formula  space group  measured  functional  remark  result
BaSiSe3  C2/m  -  PET-OMAD-S (machine-learned potential)  -  Hill shear modulus 9.25 GPa; Young's modulus (Voigt–Reuss–Hill average) 24.96 GPa; Poisson's ratio (Voigt–Reuss–Hill average) 0.349; polycrystalline P-wave velocity 2.883 km/s; transverse sound velocity vt of the polycrystalline aggregate 1.389 km/s; θD from the mean sound velocity 153.3 K
AgZnCdTlS₄  I4̄  -  MACE-MPA-0 (machine-learned potential)  -  Hill shear modulus 14.83 GPa; Young's modulus (Voigt–Reuss–Hill average) 40.44 GPa; highest zone-center phonon frequency of the computed cell 276.3 cm-1; AgCd₂TlS₄–AgZn₂TlS₄ mixing energy (I4̄2m endmembers as reference) -1.925 meV atom⁻¹; Poisson's ratio (Voigt–Reuss–Hill average) 0.364; polycrystalline P-wave velocity 3.646 km/s
Na₂SnI₄  Cmmm  -  LDA  -  Hill shear modulus 9.62 GPa; Young's modulus (Voigt–Reuss–Hill average) 24.78 GPa; Poisson's ratio (Voigt–Reuss–Hill average) 0.287; polycrystalline P-wave velocity 2.609 km/s; transverse sound velocity vt of the polycrystalline aggregate 1.425 km/s; θD from the mean sound velocity 146.6 K
CsCuZnSe₂  Cmme  -  PET-OMAD-S (machine-learned potential)  -  Hill shear modulus 11.06 GPa; Young's modulus (Voigt–Reuss–Hill average) 28.73 GPa; Poisson's ratio (Voigt–Reuss–Hill average) 0.299
MnFe2PtNi2  P4mm  -  PET-OMat-S (machine-learned potential)  not the ground state  Hill shear modulus 72.35 GPa; Young's modulus (Voigt–Reuss–Hill average) 189.9 GPa; C11 274.4 GPa; C12 51.05 GPa; C13 162.2 GPa; C33 270.3 GPa
La₁₀N₂O₄Se₇S  Cm  -  SevenNet-0 (machine-learned potential)  -  Hill shear modulus 31.14 GPa; Young's modulus (Voigt–Reuss–Hill average) 80.52 GPa; highest zone-center phonon frequency of the computed cell 461.2 cm-1; La₅NO₂S₄–La₅NO₂Se₄ mixing energy (C2/m endmembers as reference) -4.996 meV atom⁻¹; Poisson's ratio (Voigt–Reuss–Hill average) 0.293; polycrystalline P-wave velocity 4.204 km/s
Cd2MnNbO6  C2  -  HSE06  not the ground state  Hill shear modulus 75.43 GPa; Young's modulus (Voigt–Reuss–Hill average) 194.7 GPa; maximum local spin moment 3.476 Bohr magnetons; Poisson's ratio (Voigt–Reuss–Hill average) 0.290; polycrystalline P-wave velocity 6.185 km/s; transverse sound velocity vt of the polycrystalline aggregate 3.361 km/s
Pd₆AuSn  P6̄m2  -  PET-MAD-S 1.6 (machine-learned potential)  -  Hill shear modulus 45.90 GPa; Young's modulus (Voigt–Reuss–Hill average) 125.5 GPa; C11 225.4 GPa; C12 131.2 GPa; C13 113.3 GPa; C33 246.9 GPa
Ge-III  -  Ge (Fd-3m): shear modulus = 54.5 GPa (isotropic aggregate from single-crystal elastic constants), Young's modulus = 128 GPa  PET-OMAD-S (machine-learned potential)  -  Hill shear modulus 35.13 GPa; Young's modulus (Voigt–Reuss–Hill average) 86.84 GPa; C11 129.6 GPa; C12 27.32 GPa; C13 31.23 GPa; C33 71.52 GPa
Y₃Sc₇  C2/m  -  PET-MAD-S 1.6 (machine-learned potential)  -  Hill shear modulus 19.06 GPa; Young's modulus (Voigt–Reuss–Hill average) 50.06 GPa; Poisson's ratio (Voigt–Reuss–Hill average) 0.313; polycrystalline P-wave velocity 4.468 km/s; transverse sound velocity vt of the polycrystalline aggregate 2.331 km/s; θD from the mean sound velocity 257.2 K
ZrSnSiGeO₈  I4̄m2  -  HSE06  -  Hill shear modulus 92.95 GPa; Young's modulus (Voigt–Reuss–Hill average) 243.2 GPa; C11 366.5 GPa; C12 67.21 GPa; C13 152.3 GPa; C33 471.5 GPa
LaSi  Cmcm  LaSi (Pnma): Debye temperature = 317 K (ceramic, calorimetric, heat capacity)  MACE-MPA-0 (machine-learned potential)  -  Hill shear modulus 42.69 GPa; Young's modulus (Voigt–Reuss–Hill average) 103.8 GPa; Poisson's ratio (Voigt–Reuss–Hill average) 0.216; polycrystalline P-wave velocity 4.639 km/s; transverse sound velocity vt of the polycrystalline aggregate 2.791 km/s; θD from the mean sound velocity 313.0 K
MgZnGeSi₂O₈  Cm  -  rigid-ion Morse (force field)  -  Hill shear modulus 84.10 GPa; Young's modulus (Voigt–Reuss–Hill average) 210.2 GPa; highest zone-center phonon frequency of the computed cell 943.8 cm-1; Zn₂GeSi₂O₈–Mg₂GeSi₂O₈ mixing energy (C2/m endmembers as reference) 0.286 meV atom⁻¹; Poisson's ratio (Voigt–Reuss–Hill average) 0.250; polycrystalline P-wave velocity 7.679 km/s
BaCa₂Au₂  Cmc2₁  -  PET-MAD-S 1.6 (machine-learned potential)  -  Hill shear modulus 11.23 GPa; Young's modulus (Voigt–Reuss–Hill average) 30.44 GPa; Poisson's ratio (Voigt–Reuss–Hill average) 0.356; polycrystalline P-wave velocity 2.781 km/s; transverse sound velocity vt of the polycrystalline aggregate 1.316 km/s; θD from the mean sound velocity 139.8 K
CdBe₂HgTe₄  I4̄  -  SevenNet-l3i5 (machine-learned potential)  -  Hill shear modulus 17.80 GPa; Young's modulus (Voigt–Reuss–Hill average) 46.92 GPa; C11 60.42 GPa; C12 34.41 GPa; C13 35.40 GPa; C33 55.43 GPa
K₂NaIrH₆  Fm3̄m  -  GGA-PBEsol  -  Hill shear modulus 20.71 GPa; Young's modulus (Voigt–Reuss–Hill average) 51.09 GPa; C11 52.51 GPa; C12 21.61 GPa; C44 25.20 GPa